HfZr2TiN4 [Pmm2, #25], (001) biaxial strain, ε = -3% / r2SCAN / lattice constant a: 3.080 Å / lattice constant b: 4.367 Å / lattice constant c: 6.498 Å / density: 8.834 g/cm³ / mean distance to the nearest neighbour: 2.176 Å / shortest distance from Ti to its first shell of neighbours: 2.163 Å
Sb2Te2S [R3m, #160] / LDA / hole mass (harmonic mean over directions): 0.255 m_e / shear modulus (Hill average): 29.15 GPa / Young's modulus (Hill average): 72.95 GPa / elastic constant C11: 94.03 GPa / elastic constant C12: 29.55 GPa
Co4NiGe [P-6m2, #187], at a pressure of 7.5 GPa / MS2 / net moment: 1.06 μB per atom
rock salt YN / LDA / longitudinal speed of sound in a polycrystal: 7.680 km/s / transverse speed of sound in a polycrystal: 4.710 km/s / elastic Debye temperature: 642.7 K
MgTi2O4 [Fd-3m, #227], (001) in-plane biaxial strain of -2.4%, no out-of-plane cell relaxation / PBE / theoretical band gap: 0.00 eV
MnNi [P-6m2, #187] / MEAM (force field) (remark: not the ground state; without LO-TO splitting) / top optical phonon: 251 cm⁻¹
InYTe3 [Cc, #9] / PBE / theoretical band gap: 0.62 eV
Zr3Se2S4 [P-1, #2], (001) biaxial strain, ε = +0.5% / TASK / theoretical smallest direct gap: 1.902 eV
Li2NiMn3O8 [R-3m, #166] / r2SCAN / largest spin moment on one atom: 2.940 μB [measured: LiNi0.5Mn1.5O4 (P4332): ordered moment = 2.8 μB (for Mn, at 5 K, by neutron diffraction, on a powder)]
WAg [Cmmm, #65] / PW91+SOC (remark: doubtful: it relaxed to a cell whose proportions differ from the given one's by over 8%) / density of states within about 0.2 eV of the Fermi level: 0.699 states/eV per atom / mean Fermi velocity: 5.042 10⁵ m/s
K3Ni2F7 [I4/mmm, #139] / r2SCAN / largest spin moment on one atom: 1.730 μB
CaCl2-type CaBr2 / B3LYP / theoretical band gap: 6.28 eV
Ga4PAs3 [I-42m, #121], (001) biaxial strain, ε = -4.5% / TASK / mean electron mass: 0.18 electron masses [measured: GaP0.25As0.75 (alloy, F-43m): electron mass = 0.15 m_e (5.7e+18 carriers per cm³, 300 K, n-type, reflectivity and Faraday rotation)]
ZrTiO4 [I-4m2, #119], +0.5% axial strain in the [110] direction / SevenNet-l3i5 (machine-learned potential) / volume: 13.3 Å³ per atom
GdTiGe [I4/mmm], -1% biaxial strain in the (001) plane / PBEsol / net moment: 2.82 μB per atom [measured: unstrained GdTiGe (I4/mmm): saturation moment per atom = 2.333 μB (polycrystal, 10 K, saturation magnetisation)]
ZnCd3S4 [Pm, #6], P1 chemical order, 42% hetero-pairs / Stillinger-Weber (force field) / energy relative to the Cm order: -2.522 meV/atom